Calculated properties

Q: What does PET-OMat-S (machine-learned potential) give for NiCu2Sn4 in C2/m (+1% uniaxial deformation along [001]) (remark: without LO-TO splitting)?
A: The highest zone-center phonon is 216 cm⁻¹.

Q: What does r²SCAN give for PbCd2S2Se in Cmc2_1?
A: The hole mass (harmonic mean over directions) is 1.183 m_e.

Task: estimate the LDA result for NiAs-type cobalt monoantimonide.
Answer: density of states within about 0.2 eV of the Fermi level 0.601 states/eV per atom and mean Fermi velocity 5.239 10⁵ m/s

Q: What does r²SCAN give for Sr2FeO2F2 in I4/mmm?
A: The volume is 15 Å³ per atom.

Q: What does PET-MAD-S 1.6 (machine-learned potential) give for BaAgZnAl2 in Imm2?
A: The bulk modulus is 47 GPa.

Task: estimate the HSE12s result for Ti2InC in R3m.
Answer: density of states within about 0.2 eV of the Fermi level 0.228 states/eV per atom and mean Fermi velocity 5.777 10⁵ m/s

Task: estimate the GGA-PBEsol result for GeSiCSn in P-4m2.
Answer: density of states within about 0.2 eV of the Fermi level 0.240 states/eV per atom

Q: What does HSE give for BaLaCu4 in P6/mmm?
A: The bulk modulus is 45 GPa.

Task: estimate the r²SCAN result for IrAl2 in P-62m.
Answer: phonon-limited resistivity at 300 K 10 μΩ cm

Q: What does LDA give for CuAg in P-6m2 (same cell size and shape as PdAg)?
A: The density of states within about 0.2 eV of the Fermi level is 0.319 states/eV per atom and the mean Fermi velocity is 11.18 10⁵ m/s.

Task: estimate the GGA-PBEsol result for AlZn3P2 in C2/m.
Answer: density of states within about 0.4 eV of the Fermi level 0.322 states/eV per atom, highest zone-centre vibration of the computed cell 443.2 cm⁻¹ and energy of mixing from Al2P and Zn2P in the P-3m1 structure 1.544 meV/atom

Q: What does rVV10 give for CdI2-type titanium ditelluride (same cell size and shape as TaTe2)?
A: The mean distance to the nearest neighbour is 2.795 Å and the mean distance from the Ti site to its 6 nearest neighbours is 2.795 Å.

Q: What does GGA-PBEsol give for PdIn4Sb in C2/m (remark: without LO-TO splitting)?
A: The highest zone-center phonon is 173 cm⁻¹.

Task: estimate the rev-vdW-DF2 result for HfNb3Ta4Ge4 in Amm2 (remark: doubtful: it includes the strain energy of another functional's geometry).
Answer: formation energy -0.4 eV per atom

Task: estimate the LDA result for KTlCu2Cl4 in I222.
Answer: electron effective mass 3.09 electron masses

Experiment gives unstrained NiGe (Pnma) a volume of 13.40 Å³/atom (diffraction).
Task: estimate the r²SCAN+SOC result for MnP-type nickel germanide (biaxially strained by -0.8% in the (010) plane).
Answer: volume 13 Å³ per atom